Simulation summary

At the HSE06 level, Sr2RuCuZn6 in C2/m shows a volume of 21 Å³/atom.

According to PET-MAD-S 1.6 (machine-learned potential), Lu2WMo in P4mm (-2% biaxial strain in the (100) plane) has a volume of 21 Å³/atom.

According to CHGNet 0.3.0 (machine-learned potential), Mo2As3 in C2/m (+1% uniaxial strain along [001]) has a volume of 18 Å³/atom.

According to r2SCAN+rVV10, TiMnIrCu in P42/mmc (remark: doubtful) has a volume of 14 Å³/atom.

At the r2SCAN level, La₄Ag₃Li in Pmm2 shows a volume of 29 Å³/atom.

According to vdW-DF-cx, Fe₃Zn in I4/mmm has a volume of 12 Å³/atom.

According to PET-OMat-S (machine-learned potential), NiAu4Cu3 in Pmmm has a volume of 15 Å³/atom.

According to r2SCAN, LiHF2 in R-3m has a volume of 8 Å³/atom.

According to r2SCAN, CaBi₂ZrO₆ in R3 has a volume of 15 Å³/atom.

At the LDA level, MnAl in Pm3̄m ((001)-plane biaxial strain: +0.8%) shows a volume of 12 Å³/atom.

According to PBEsol, Ag2SrSnSe4 in I-42m has a volume of 26 Å³/atom.

According to HSE06, Cu5Au5Sn2 in P2 (at 10 GPa) has a volume of 15 Å³/atom.

At the PBEsol level, Mg₃In₂Sn₃ in Immm shows a volume of 24 Å³/atom.

According to rev-vdW-DF2, Zr2TiSe3Te3 in P3m1 has a volume of 26 Å³/atom.

According to MS-PBEl, CdSnBi₂ in Fm3̄m (under 1.5 GPa) has a volume of 27 Å³/atom.

At the HISS level, Cu₃W₁₃ in Amm2 shows a volume of 15 Å³/atom.

According to PET-MAD-S 1.6 (machine-learned potential), TiCoSi in Pnma (under 8 GPa) has a volume of 12 Å³/atom.

According to r2SCAN50+SOC, KLiCdS2 in C2/m has a volume of 24 Å³/atom.

At the r2SCAN level, ordered InP₀.₈Sb₀.₂ in I4̄m2 (uniaxial strain ε = +1.5% along [001]) shows a volume of 28 Å³/atom.

According to r2SCAN+D3(BJ)-ATM, C₃H₂₀N₄O₁₀ in Fmm2 (under 1 GPa) has a volume of 8 Å³/atom. As measured, C3H20N4O10 (Fmm2) at ambient pressure has a volume of 8.10 Å³/atom (diffraction).

According to EAM (force field), epsilon-Fe has a volume of 12 Å³/atom. In experiments on Fe (Im-3m), the volume is 11.77 Å³/atom (300 K, diffraction).

At the r2SCAN level, BaCa3Rh6Cu2 in R3m (-2.4% uniaxial strain along [0001]) shows a volume of 18 Å³/atom.

At the r2SCAN+D3(BJ) level, SbNO₂Cl₆ in Cmmm shows a volume of 24 Å³/atom.

According to MACE-MPA-0 (machine-learned potential), CsCl-type RuAl ((110)-plane biaxial strain: +1.6%) has a volume of 14 Å³/atom. Experimentally, unstrained RuAl (Pm-3m) has a volume of 13.39 Å³/atom (diffraction).